Simulation summary

Cl3 In1 K1 in R3̄, substitutional lead on the indium site (site 2 of 2), 12.5% Pb doping by r²SCAN → a-axis lattice constant 7.739 Å, c-axis length 18.05 Å, ⟨d⟩ from the doped site to its 6 NNs 2.911 Å, volume change per atom -0.217 %
monazite-type calcium selenate by GGA-PBEsol → a-axis lattice constant 6.677 Å, cell length b 7.078 Å, c-axis length 8.289 Å [expt.: b = 7.086 Å (single crystal, single-crystal X-ray diffraction, on the paper's own axes)]
A15 V₃Sb, substitutional bismuth on the antimony site, sublattice concentration 1/8 by r²SCAN → a-axis lattice constant 4.916 Å, ⟨d⟩ from the doped site to its 12 NNs 2.786 Å, volume change per atom 0.686 %
WMoS3Se, sheet by GGA-PBEsol → a-axis lattice constant 3.177 Å, cell length b 5.493 Å, vertical distance between the top and bottom atoms 3.275 Å
I1 Na1 O6 Pb2 in P2₁/c by HSE → a-axis lattice constant 6.073 Å, cell length b 5.690 Å, c-axis length 10.19 Å
As2 P1 Pd8 in C2/m by r²SCAN → a-axis lattice constant 14.70 Å, cell length b 4.095 Å, c-axis length 5.898 Å, density ρ 10.30 g/cm³, mean NN distance 2.425 Å, angle between the a and c axes of the conventional cell 110.5 degrees
In5 Pt1 Y3 in P31m, substitutional zinc on the indium site (9-fold site), sublattice concentration 1/15 by r²SCAN → a-axis lattice constant 7.435 Å, c-axis length 4.456 Å, ⟨d⟩ from the doped site to its 9 NNs 3.012 Å, volume change per atom -1.387 %
MgZnO2 in Cmmm, N substituting for O (site 3 of 4), 1 in 12 by r²SCAN → a-axis lattice constant 4.256 Å, cell length b 12.74 Å, c-axis length 4.221 Å, ⟨d⟩ from the doped site to its 6 NNs 2.102 Å, volume change per atom 0.220 %
In2 Mg1 Zr9 in P4/mmm by r²SCAN → a-axis lattice constant 4.472 Å, c-axis length 13.40 Å
zinc gallate spinel, substitutional beryllium on the zinc site, sublattice concentration 1/4 by r²SCAN → a-axis lattice constant 8.239 Å, ⟨d⟩ from the doped site to its 4 NNs 1.781 Å, volume change per atom -3.183 %
Cd2 Te3 Zn1 in Pm by r²SCAN → a-axis lattice constant 7.869 Å, cell length b 4.518 Å, c-axis length 11.11 Å
Sr3SeTe2 in P-3m1 by r²SCAN → a-axis lattice constant 4.635 Å, c-axis length 11.39 Å
Ga11 Ti4 Zn1 in P4mm by r²SCAN → a-axis lattice constant 3.836 Å, c-axis length 16.64 Å
In1 La1 Mg1 Sr1 in F4̄3m by GGA-PBEsol → a-axis lattice constant 7.927 Å
Au2 Cr1 Pd3 in P2/m, substitutional cobalt on the palladium site (next to 6 Au, 2 Cr and 4 Pd), sublattice concentration 1/12 by GGA-PBEsol → a-axis lattice constant 3.923 Å, cell length b 3.864 Å, c-axis length 6.259 Å, ⟨d⟩ from the doped site to its 12 NNs 2.751 Å, volume change per atom -0.933 %
As1 Sb3 Zr5 in P6₃/mcm by r²SCAN → a-axis lattice constant 8.638 Å, c-axis length 5.937 Å
pyrite-type palladium pernitride in Pa3̄, substitutional hafnium on the palladium site, sublattice concentration 1/8 by r²SCAN → a-axis lattice constant 4.969 Å, ⟨d⟩ from the doped site to its 6 NNs 2.202 Å
B2 Ge1 Mn1 O6 in R3̄ by r²SCAN → a-axis lattice constant 4.629 Å, c-axis length 14.81 Å
chalcopyrite silver aluminium selenide in I4̄2d, substitutional beryllium on the silver site, sublattice concentration 1/8 by r²SCAN → a-axis lattice constant 5.933 Å, c-axis length 10.97 Å, ⟨d⟩ from the doped site to its 4 NNs 2.321 Å, volume change per atom -1.952 %
Bi1 In1 S1, substitutional selenium on the sulfur site in a sheet, sublattice concentration 1/12 by r²SCAN → a-axis lattice constant 4.086 Å, cell length b 7.971 Å, vertical distance between the top and bottom atoms 3.323 Å, ⟨d⟩ from the doped site to its 3 NNs 2.689 Å, ΔA_atom/A_atom 0.275 %
In2Al2NAs3 in Amm2 by r²SCAN → a-axis lattice constant 4.012 Å, cell length b 7.857 Å, c-axis length 11.04 Å
Cd4 Se5 Te1 Zn2 in P3m1, substitutional bromine on the selenium site (site 2 of 5), sublattice concentration 1/15 by r²SCAN → a-axis lattice constant 4.287 Å, c-axis length 21.31 Å, ⟨d⟩ from the doped site to its 4 NNs 2.890 Å, volume change per atom 1.774 %
Ag5 Al2 in R3̄m by r²SCAN → a-axis lattice constant 2.907 Å, c-axis length 48.08 Å, density ρ 8.396 g/cm³, mean NN distance 2.810 Å, shortest interatomic distance 2.763 Å
Nb1 Ni1 Te5 in Cmcm by r2SCAN+D3(BJ) → a-axis lattice constant 3.680 Å, cell length b 13.27 Å, c-axis length 15.10 Å, density ρ 7.111 g/cm³, mean NN distance 2.633 Å, avg. interlayer spacing 6.635 Å [expt.: a = 3.656, b = 13.075, c = 15.111 Å (X-ray diffraction, on the paper's own axes)]